Crystal	Symmetry	Case	expt.	Method	Remark	Result
Pb₃GeO	Pm3̄m, #221	lattice parameters set to Pb₃SiO values	-	DFT (PBEsol)	-	density of states within about 0.2 eV of the Fermi level 0.213 states/eV per atom
Mo2Co5NiAl4	I4/mmm	-	-	WC	-	density of states within about 0.4 eV of the Fermi level 0.660 states/eV per atom
ordered K₁.₅Rb₁.₅H₂F	C2, #5	-	-	BLYP+D3	-	mean electron effective mass 0.63 electron masses
SrMoSe3	Pm-3m	-	-	DFT (PBEsol)	-	bulk modulus 81 GPa
Pd₂Co₃In₃	P6̄2m, #189	-	-	DFT (r2SCAN)	-	volume 16.7 Å³ per atom
UPdCu4	F-43m	-	-	DFT (r2SCAN)	-	volume 14.1 Å³ per atom
Sc₅Sb₄Se	I4/m, #87	-0.75% uniaxial strain parallel to [100]	-	M11-L	-	theoretical band gap 0.00 eV
Fe₂Cr₃O₁₂	P2₁/c, #14	-	-	HISS	not the ground state	largest spin moment on one atom 4.236 μB
CsHgScF₆	P312, #149	lattice parameters set to CsHgGaF₆ values	-	SCAN	-	theoretical smallest direct gap 4.130 eV
C₈H₃₂B₆CrO₂	P2₁/c, #14	pressurized to 6 GPa	-	r²SCAN+rVV10	not the ground state	lowest optical phonon at the zone centre (negative if imaginary) 20.14 cm⁻¹
alpha-YPS	P1̄, #2	-0.5% uniaxial strain parallel to [001]	unstrained Y2Si2O7 (phase not stated): refractive index 1.744 (at 589 nm, greatest principal value)	DFT (PBEsol)	-	lowest optical phonon at the zone centre (negative if imaginary) 51.22 cm⁻¹; mean electronic relative permittivity 3.560; long-wavelength refractive index (mean over directions) 1.887
UIrGa₅	P4/mmm, #123	+0.5% uniaxial strain parallel to [100]	-	DFT (r2SCAN)	-	lowest optical phonon at the zone centre (negative if imaginary) 99.70 cm⁻¹
ytterbium diiodide	Pnnm, #58	-	-	DFT (r2SCAN)	-	volume 40.3 Å³ per atom
silver indium ditelluride	Amm2, #38	-	AgInTe2 (I-42d): formation enthalpy -123 kJ/mol	hybrid DFT (HSE06)	doubtful: it includes the strain energy of another functional's geometry	formation energy -0.34 eV per atom
WMo3S4Se2Te2	P3m1	P3m1 order with 8% unlike pairs	-	mBEEF	doubtful: it includes the strain energy of another functional's geometry	energy relative to the P3m1 order with 0% unlike pairs 0.517 meV/atom
SrCaFeSnO6	F-43m	-	-	DFT (PBEsol)	-	reflectance at 589 nm 33.01 %; refractive index at 589 nm 2.463; extinction coefficient at 589 nm 1.647; refractive index at 193 nm 2.168; extinction coefficient at 193 nm 1.056
Lu₃S₄	C2/m, #12	-	-	DFT (r2SCAN)	-	volume 22.5 Å³ per atom
Mg₃OSe₂	Immm, #71	-	-	MS0	-	hole mass (harmonic mean over directions) 0.555 m_e; median energy of the optical transitions 7.065 eV
Au₂CdGeS₄	Amm2, #38	-	-	BEEF-vdW	-	volume 24.5 Å³ per atom
LaNiO₆Br	P312, #149	120° spin spiral	-	DFT (PBEsol)	-	largest spin moment on one atom 1.552 μB; energy relative to the parallel start -29.45 meV per Ni atom
cubic gallium(III) antimonide	-	-0.8% (001) biaxial strain	unstrained GaSb (F-43m): band gap 0.67 eV	DFT (r2SCAN)	doubtful	theoretical band gap 0.43 eV
AgHBr2	I4/mcm	-	-	WC	-	formation energy -0.41 eV per atom
Ca2CoZnO2S2	P3m1	-	-	optB88-vdW	doubtful: the gap is so narrow that the bands may be crossed or inverted	theoretical band gap 0.07 eV
Ti2Co3NiSi4	C222	-	-	DFT (r2SCAN)	-	density of states within about 0.2 eV of the Fermi level 0.597 states/eV per atom; shear modulus (Hill average) 95.06 GPa; Young's modulus (Hill average) 244.7 GPa; Poisson's ratio (Hill average) 0.287; longitudinal speed of sound in a polycrystal 7.377 km/s; transverse speed of sound in a polycrystal 4.030 km/s